First-principles data

crystal, space group, system, method, remark, highest zone-center phonon frequency [cm⁻¹], experiment
Ni₃Ag₂Cu₃Pd₄, #156, -, MACE-MPA-0 (machine-learned potential), without LO-TO splitting, 226, -
GeSiO4, Cmmm, +2.25% shear strain between [001] and [100], rigid-ion Morse (force field), without LO-TO splitting, 1004, -
LiPSe₂, #123, -, PBE, without LO-TO splitting, 348, -
TiRh2Al, P4/mmm, -, LDA, without LO-TO splitting, 329, -
WSeTe, P63mc, -1% uniaxial strain along [11-20], PBE+D3(BJ), without LO-TO splitting, 281, -
GeO2, P6222, on the lattice of TiO2, r2SCAN, without LO-TO splitting, 852, "unstrained GeO2 (rutile-type, P42/mnm): highest zone-centre phonon = 873 cm⁻¹ (300 K, micro-Raman spectroscopy)"
Rb2Pd3Te4, Fddd, -, PET-MAD-S 1.6 (machine-learned potential), without LO-TO splitting, 199, -
TiWAl6, P4/mmm, "-2.4% biaxial strain in the (001) plane, other dimensions held", EAM (force field), doubtful: it relaxed to a cell whose proportions differ from the given one's by over 8%; without LO-TO splitting, 316, -